First-principles data

WB₄ in P6₃/mmc, no. 194, (101̄0) surface plane, 7.6 Å film by HSE06 → calculated band gap 0.00 eV
YbNi₄P₂ in P4₂/mnm, no. 136, (001) surface plane, 8.8 Å film by HSE06 → calculated band gap 0.00 eV; vs experiment: bulk YbNi4P2 (P42/mnm): band gap 0 eV (metallic, no gap)
BaSi₂ in C2/m, no. 12 by r²SCAN → calculated band gap 0.00 eV; vs experiment: BaSi2 (Pnma): band gap 1.24 eV (diffuse reflectance)
Mg2Zn3S4Se in Imm2, (100) surface, 7.8 Å film by r²SCAN → calculated band gap 3.06 eV
Sc₆Ag₅Sn, (001)-oriented slab, about 7 Å thick ({110} on the underlying cubic axes), with Mg for the outermost Ag by r²SCAN → calculated band gap 0.00 eV
ordered TlBr₀.₈I₀.₂ in C2/m, no. 12, (100) surface plane, 13.5 Å film by HSE06 → calculated band gap 3.23 eV
Li₁₄Mn₂O₉ in P3̄, no. 147 by HSE12s → calculated band gap 4.44 eV
Ta₄W₃Mo₄ in C2/m, no. 12, (110) surface plane, 13.3 Å film by r²SCAN → calculated band gap 0.00 eV
Pb₄CdS₅ in Immm, no. 71, (001) surface plane, 10.3 Å film by GGA-PBEsol → calculated band gap 0.00 eV
Ba₂Bi₂S₅ in C2/m, no. 12 by LDA → calculated band gap 1.36 eV
Ga₅NAs₄ in Imm2, no. 44, (100) surface plane, 7.7 Å film by BEEF-vdW → calculated band gap 1.25 eV
NiCuTe4 in P2/m by r²SCAN → calculated band gap 0.00 eV
AgAlSe2 in R-3m, (10-10) surface, 6.4 Å film by HSE06 → calculated band gap 0.75 eV; vs experiment: bulk AgAlSe2 (I-42d): band gap 2.7 eV (powder, diffuse reflectance)
CdHg₂S₃ in Cmc2₁, no. 36 by HSE06 → calculated band gap 1.02 eV
KYO₂ in P6₃/mmc, no. 194, (112̄0) surface plane, 3.4 Å film by N12-SX → calculated band gap 3.51 eV
PdTl₂BrCl₅ in I4mm, no. 107 by HSE06 → calculated band gap 2.00 eV